Computed values

compound  symmetry  system  experimental value  functional  remark  volume [Å³ per atom]
Sn4S6SeTe  R3m  -  -  PET-OMat-S (machine-learned potential)  -  26.0
ordered Ba0.5Ca0.5ZnAg  No. 164  -  -  DFT (LDA)  -  23.1
VPt3  No. 221  -  volume 14.59 Å³/atom (diffraction)  CHGNet 0.3.0 (machine-learned potential)  -  15.0
SrMoF6  No. 12  (100) in-plane biaxial strain of -0.75%  -  DFT (r2SCAN)  doubtful: it relaxed to a cell whose proportions differ from the given one's by over 8%  14.0
MoRu4Al3  No. 123  -  -  MS0  -  13.6
SiPtO4  No. 109  -  -  DFT (PBEsol)  -  9.3
GaP  No. 107  -  GaP (F-43m): volume 20.24 Å³/atom (diffraction)  DFT (LDA)  -  17.5
GaAl2P3  No. 156  P = 4 GPa  -  MS0  -  19.7
Ge2Sc2Se5  R3m  -  -  rVV10  -  24.9
Y3PdAg2  No. 164  -  -  LAK  -  24.4
KIn2Br3  No. 71  -  -  DFT (r2SCAN)  -  36.4
fluorite-type AuIn2  -  -  volume 22.91 Å³/atom (diffraction)  HISS  -  23.4
rhombohedral BaBiO3  -  (11-20) in-plane biaxial strain of +0.75%  unstrained BaBiO3 (R-3): volume 16.52 Å³/atom (diffraction)  r2SCAN+rVV10  -  16.4
PdAg  No. 59  -  -  EAM (force field)  -  15.8
Y2Fe4Si3Ge  Amm2  -1.2% biaxial strain in the (001) plane  -  PET-OMat-S (machine-learned potential)  -  15.0
Li4BaBi2  No. 166  -  -  DFT (r2SCAN)  -  26.1
Na2LiAs  No. 194  -  -  hybrid DFT (HSE06)  -  21.5
L12 TaCo3  -  -  volume 12.36 Å³/atom (diffraction)  optPBE-vdW  -  12.1
Cd2Y6Ga3Si  I4mm  -  -  DFT (LDA)  -  21.9
NbMo7  No. 123  -  -  DFT (r2SCAN)  -  15.9
AlIn2BNP3  No. 8  -  -  hybrid DFT (HSE06)  -  17.8
ordered HfTa0.5Nb0.5C2  No. 25  -  -  DFT (PBEsol)  -  11.5
PbSn2ZnSe2S2  No. 8  -  -  DFT (r2SCAN)  -  27.2
Cs2SrZn2Se2S2  No. 12  -  -  DFT (PBEsol)  -  28.6